First-principles data

With GFN1-xTB (tight binding), we obtain for a neutral Se antisite on the S site (Se_{S}) (site 4 of 5) in W4MoS5Se5 (Cm) (supercell size: 30 atoms) a computed widest band gap in the vicinity of the Fermi level of 1.426 eV and a computed occupied-unoccupied gap of 1.426 eV. With HSE06@PBE, we obtain for a neutral C antisite on the Si site (C_{Si}) (site 3 of 3) in SnSiC2 (P3m1) (supercell size: 36 atoms) a computed widest band gap in the vicinity of the Fermi level of 1.444 eV and a computed occupied-unoccupied gap of 1.444 eV. Calculations on a neutral Ge-on-C antisite (next to 1 Ge and 3 Si) in GeSiC2 (R3m) (28-atom cell) with PBE+D3(BJ) yield a computed widest band gap in the vicinity of the Fermi level of 1.271 eV and a computed occupied-unoccupied gap of 1.271 eV. Calculations on Al2AsP (P-4m2) with revPBE+D3(BJ) yield a computed widest band gap in the vicinity of the Fermi level of 1.318 eV and a computed occupied-unoccupied gap of 1.318 eV. With PW91, we obtain for a neutral Ge antisite on the Sn site (Ge_{Sn}) (site 2 of 2) in Sn3GeO8 (Immm) (supercell size: 24 atoms) a computed widest band gap in the vicinity of the Fermi level of 0.230 eV and a computed occupied-unoccupied gap of 0.230 eV. With PBE+D3(BJ), we obtain for a neutral P antisite on the B site (P_{B}) in zinc blende BP (F-43m) (supercell size: 54 atoms) a computed widest band gap in the vicinity of the Fermi level of 0.929 eV and a computed occupied-unoccupied gap of 0.000 eV. Experiment gives undoped BP (zinc blende, F-43m) a band gap of 2.0 eV. Calculations on an As-on-Se substitution (As_{Se}) in MoSSe (P-6m2) (substituted fraction x = 1/8) with HSE03 yield a computed widest band gap in the vicinity of the Fermi level of 0.421 eV and a computed occupied-unoccupied gap of 0.000 eV. Experimentally, MoSSe (P3m1) has a band gap of 1.96 eV (film, 1 layer, 13 K, scanning tunnelling spectroscopy). Calculations on a neutral Zn interstitial in Cd5ZnS2Se4 (P3m1) (36-atom cell) with PBE0@PBE (remark: doubtful) yield a computed widest band gap in the vicinity of the Fermi level of 1.438 eV and a computed occupied-unoccupied gap of 1.438 eV. With HSEsol, we obtain for PbAl2O4 (Ama2) a computed widest band gap in the vicinity of the Fermi level of 5.107 eV and a computed occupied-unoccupied gap of 5.107 eV. With DFT-PBE, we obtain for O substituting for N (next to 3 Ge) in Sn3Ge3N8 (R3) (1 in 16) a computed widest band gap in the vicinity of the Fermi level of 0.380 eV and a computed occupied-unoccupied gap of 0.000 eV. Calculations on a neutral Ge antisite on the Si site (Ge_{Si}) (site 2 of 2) in GeSi3O8 (Immm) (supercell size: 48 atoms) with HSE06@PBE yield a computed widest band gap in the vicinity of the Fermi level of 5.864 eV and a computed occupied-unoccupied gap of 5.864 eV. Calculations on CdInAlO4 (R3m) with PBEsol0 yield a computed widest band gap in the vicinity of the Fermi level of 3.083 eV and a computed occupied-unoccupied gap of 3.083 eV. Calculations on a neutral S antisite on the Se site (S_{Se}) (site 2 of 2) in Ge2SSe3 (C2) (supercell size: 48 atoms) with hybrid DFT (HSE06) yield a computed widest band gap in the vicinity of the Fermi level of 2.767 eV and a computed occupied-unoccupied gap of 2.767 eV. With DFT-PBE, we obtain for a neutral H interstitial defect (H_{i}) in hexagonal LaCl3 (supercell size: 24 atoms) a computed widest band gap in the vicinity of the Fermi level of 4.343 eV and a computed occupied-unoccupied gap of 0.000 eV. In experiments on undoped LaCl3 (P63/m), the band gap is 7.0 eV. Calculations on a Sb-on-Te substitution (Sb_{Te}) in Ge2SeTe (Cm) (11.1% Sb-doped) with DFT-PBEsol yield a computed widest band gap in the vicinity of the Fermi level of 0.290 eV and a computed occupied-unoccupied gap of 0.000 eV. Calculations on GaAl4Sb5 (Cm) with LAK yield a computed widest band gap in the vicinity of the Fermi level of 1.506 eV and a computed occupied-unoccupied gap of 1.506 eV. When Al0.8Ga0.2Sb (alloy, F-43m) is measured, the band gap is 1.49 eV (300 K, cast ingot, p-type 8.6e17 to 2.8e18 cm-3, optical). Calculations on GeSi7 (Pm) with DFT (LDA) yield a computed widest band gap in the vicinity of the Fermi level of 0.312 eV and a computed occupied-unoccupied gap of 0.312 eV. With GFN1-xTB (tight binding), we obtain for SnSi11 (R3) a computed widest band gap in the vicinity of the Fermi level of 0.402 eV and a computed occupied-unoccupied gap of 0.402 eV. With hybrid DFT (HSE06), we obtain for In3Al3PAs5 (Pmm2) a computed widest band gap in the vicinity of the Fermi level of 1.303 eV and a computed occupied-unoccupied gap of 1.303 eV. With HSEsol, we obtain for NaZnP (P4/nmm) a computed widest band gap in the vicinity of the Fermi level of 1.737 eV and a computed occupied-unoccupied gap of 1.737 eV. With HSE06@PBE, we obtain for Li substituting for Na in NaCaHSiO4 (P21) (1 in 4) a computed widest band gap in the vicinity of the Fermi level of 6.444 eV and a computed occupied-unoccupied gap of 6.444 eV. Calculations on a Bi-on-Sn substitution (Bi_{Sn}) in SnGeO4 (I-4m2) (substituted fraction x = 1/5) with revTPSS (remark: doubtful: the moment doesn't fit the electron count, so bands are partly filled on this k-mesh) yield a computed widest band gap in the vicinity of the Fermi level of 0.876 eV and a computed occupied-unoccupied gap of 0.000 eV. Calculations on a sheet of Sc4SSe3Te2 with hybrid DFT (HSE06) yield a computed widest band gap in the vicinity of the Fermi level of 1.180 eV and a computed occupied-unoccupied gap of 1.180 eV. Calculations on a Mg-on-Zn substitution (Mg_{Zn}) in ZnGeN2 (R-3m) (substituted fraction x = 1/7) with DFT-PBEsol yield a computed widest band gap in the vicinity of the Fermi level of 0.917 eV and a computed occupied-unoccupied gap of 0.917 eV. Experimentally, ZnGeN2 (Pna21) has a band gap of 3.4 eV (vapor-liquid-solid grown, photoluminescence). With HSE06@PBE, we obtain for Na2BiNbO6 (R3) a computed widest band gap in the vicinity of the Fermi level of 2.702 eV and a computed occupied-unoccupied gap of 2.702 eV. With LDA+U, we obtain for a neutral Li-on-Zn antisite (10-fold site) in Li2Zn2PAs (R3m) (under +1.2% of biaxial strain in the (0001) plane ({111} on the underlying cubic axes), 24-atom cell) a computed widest band gap in the vicinity of the Fermi level of 1.064 eV and a computed occupied-unoccupied gap of 0.000 eV. Calculations on a Si-on-Ga substitution (Si_{Ga}) in Al3GaSb2As2 (Fmm2) (substituted fraction x = 1/4) with DFT-PBE yield a computed widest band gap in the vicinity of the Fermi level of 0.262 eV and a computed occupied-unoccupied gap of 0.000 eV. Calculations on a neutral In antisite on the P site (In_{P}) in InAl2As2P (P3m1) (supercell size: 54 atoms) with DFT-PBEsol (remark: doubtful) yield a computed widest band gap in the vicinity of the Fermi level of 0.378 eV. Calculations on Ta substituting for Hf in HfO2 (P42/nmc) (1 in 8) with hybrid DFT (HSE06) yield a computed widest band gap in the vicinity of the Fermi level of 3.955 eV, a computed occupied-unoccupied gap of 1.461 eV, a M_tot per cell of 1 Bohr magnetons and a largest single-site spin moment (m_max) of 0.744 Bohr magnetons. In the lab, undoped HfO2 (amorphous) shows a band gap of 5.7 eV (electron energy loss spectroscopy). With DFT (r2SCAN), we obtain for a neutral F interstitial defect (F_{i}) in galena (PbS) (supercell size: 32 atoms) a computed widest band gap in the vicinity of the Fermi level of 0.609 eV and a computed occupied-unoccupied gap of 0.000 eV. As measured, undoped PbS (NaCl type, Fm-3m) has a band gap of 0.42 eV. With DFT-PBE, we obtain for a neutral vacant Sb site (Va_{Sb}) in Al2AsSb (P3m1) (supercell size: 36 atoms) a computed widest band gap in the vicinity of the Fermi level of 0.373 eV and a computed occupied-unoccupied gap of 0.000 eV. Calculations on Sb substituting for Mg in SrMg2N2 (P-3m1) (12.5% Sb) with hybrid DFT (HSE06) yield a computed widest band gap in the vicinity of the Fermi level of 0.215 eV and a computed occupied-unoccupied gap of 0.000 eV.